| crystal | symmetry | method | volume [Å³ per atom] | expt. |
|---|---|---|---|---|
| LaScN2 | R-3m | r²SCAN+rVV10 | 15 | - |
| MgP2H2F10 | P-1 | r²SCAN | 12 | - |
| F6Rb3Rh | Fm-3m, cubic | r²SCAN+rVV10 | 19 | - |
| Zr2SnC MAX phase | P63/mmc | r²SCAN | 18 | - |
| Cu2Si4Y3 | P-62m, hexagonal | r²SCAN | 19 | - |
| C3N | P6/mmm | r²SCAN | 9 | - |
| MoP4Ti | Cm, monoclinic | r²SCAN | 15 | - |
| BaCuZnAs2 | I-4m2 | r²SCAN+rVV10 | 21 | - |
| Te2Tl | P-3m1, trigonal | r²SCAN+rVV10 | 31 | - |
| Al2Se3 | Cc, monoclinic | r²SCAN+rVV10 | 25 | volume 24.63 Å³/atom (diffraction) |
| GaITe | Pmn21, orthorhombic | r²SCAN+rVV10 | 35 | - |
| C40 Si2Ta | - | r²SCAN | 14 | volume 14.47 Å³/atom (diffraction) |